Within DFT-HSE06, calcium nitride chloride (Ca2NCl) (space group R-3m) is found to have a calculated minimum direct band gap of 3.47 eV. MgZnSi2P4 (space group I-4) was studied in DFT-r2SCAN, where its calculated minimum direct band gap equals 1.60 eV. Within DFT-HSE06, Ba2P2S5 (space group Pca21) is found to have a calculated minimum direct band gap of 2.35 eV and a calculated energy gap including spin-orbit interaction of 2.33 eV. TlSmS2 (space group R-3m) was studied in DFT-HSE06 (remark: 4f levels left out), where its calculated minimum direct band gap equals 3.08 eV and its calculated energy gap including spin-orbit interaction equals 2.18 eV. Within DFT-HSE06, strontium hexafluorophosphate (Sr(PF6)2) (space group P-4m2) is found to have a calculated minimum direct band gap of 10.23 eV. lithium ditungstate (Li2W2O7) (space group P-1) was studied in DFT-HSE06, where its calculated minimum direct band gap equals 5.20 eV and its calculated energy gap including spin-orbit interaction equals 5.11 eV. Measurements on it find a band gap of 4.03 eV (powder, UV-Vis diffuse reflectance) and an optical gap of 4.03 eV (powder, absorption onset in UV-Vis diffuse reflectance). samarium stannate (Sm2Sn2O7) (space group P21/c) was studied in DFT-HSE06 (remark: 4f levels left out), where its calculated minimum direct band gap equals 3.90 eV. AcGaO3 (space group Pm-3m) was studied in DFT-HSE06, where its calculated minimum direct band gap equals 5.04 eV. Within DFT-HSE06, GdTa3O9 (space group Pnma) is found to have a calculated minimum direct band gap of 4.32 eV and a calculated energy gap including spin-orbit interaction of 4.28 eV. LaCuCdP2 (space group P3m1) was studied in DFT-HSE06, where its calculated minimum direct band gap equals 1.51 eV and its calculated energy gap including spin-orbit interaction equals 0.55 eV. Ag2BeSiS4 (space group Pc) was studied in DFT-HSE06, where its calculated minimum direct band gap equals 3.58 eV and its calculated energy gap including spin-orbit interaction equals 3.54 eV. Within DFT-HSE06, Ca3BiAs (space group Pmmn) is found to have a calculated minimum direct band gap of 1.17 eV and a calculated energy gap including spin-orbit interaction of 0.90 eV. Mg3HgTe4 (space group P-43m) was studied in DFT-HSE06, where its calculated minimum direct band gap equals 1.99 eV. Within DFT-HSE06, YMoN3 (space group C2/c) is found to have a calculated minimum direct band gap of 3.20 eV. Within DFT-HSE06, KAlTe2 (space group C2/c) is found to have a calculated minimum direct band gap of 2.85 eV and a calculated energy gap including spin-orbit interaction of 2.77 eV. iron(III) titanate (Fe2TiO5) (space group C2/c) was studied in DFT-r2SCAN, where its calculated minimum direct band gap equals 1.77 eV. When Fe2TiO5 (alloy, Cmcm) is measured, the smallest direct gap is 2.16 eV (diffuse reflectance). BaSm2Mo4O16 (space group C2/c) was studied in DFT-HSE06 (remark: 4f levels left out), where its calculated minimum direct band gap equals 5.02 eV and its calculated energy gap including spin-orbit interaction equals 5.01 eV. Within DFT-HSE06, Na2CdSnS4 (space group I-4) is found to have a calculated minimum direct band gap of 2.97 eV. Ba3V2O7 (space group I4/mmm) was studied in DFT-HSE06, where its calculated minimum direct band gap equals 1.76 eV. Nd2PdTe3 (space group Pnma) was studied in DFT-HSE06 (remark: 4f levels left out), where its calculated minimum direct band gap equals 0.58 eV and its calculated energy gap including spin-orbit interaction equals 0.53 eV. TlLaHfO4 (space group P4/nmm) was studied in DFT-HSE06, where its calculated minimum direct band gap equals 3.03 eV. Ag2In2TeS3 (space group C2) was studied in DFT-HSE06, where its calculated minimum direct band gap equals 1.31 eV and its calculated energy gap including spin-orbit interaction equals 1.27 eV. ordered In0.5Ga0.5O (space group Pbca) was studied in DFT-HSE06, where its calculated minimum direct band gap equals 1.39 eV. MgCdTeS (space group R3m) was studied in DFT-HSE06, where its calculated minimum direct band gap equals 1.61 eV and its calculated energy gap including spin-orbit interaction equals 1.30 eV. Within r2SCAN+rVV10, BeCdSi2P4 (space group I-4) is found to have a calculated minimum direct band gap of 1.64 eV. MgZr(BO3)2 (space group R-3) was studied in DFT-HSE06, where its calculated minimum direct band gap equals 6.16 eV. Within DFT-HSE06, ordered Ga0.75Al0.25P (space group P-43m) is found to have a calculated minimum direct band gap of 2.31 eV and a calculated energy gap including spin-orbit interaction of 2.26 eV. Within DFT-HSE06, Ca3Ga4O9 (space group Cmm2) is found to have a calculated minimum direct band gap of 4.44 eV, a calculated energy gap including spin-orbit interaction of 4.44 eV, a mass density of 4.20 g cm⁻³ and a signed distance to the hull of all other phases (positive above) of -2 meV/atom. Within DFT-HSE06, Ag2TiTeO6 (space group R3) is found to have a calculated minimum direct band gap of 2.43 eV. Within DFT-HSE06, Ca2La2O5 (space group Cmce) is found to have a calculated minimum direct band gap of 4.98 eV, a calculated energy gap including spin-orbit interaction of 4.95 eV, a mass density of 5.48 g cm⁻³ and a signed distance to the hull of all other phases (positive above) of 159 meV/atom. Within DFT-HSE06, Ca6PbO8 (space group Fm-3m) is found to have a calculated minimum direct band gap of 3.56 eV, a mass density of 4.34 g cm⁻³ and a signed distance to the hull of all other phases (positive above) of 14 meV/atom. Ba4Sb4S11 (space group Pnnm) was studied in DFT-HSE06, where its calculated minimum direct band gap equals 2.18 eV and its calculated energy gap including spin-orbit interaction equals 2.06 eV.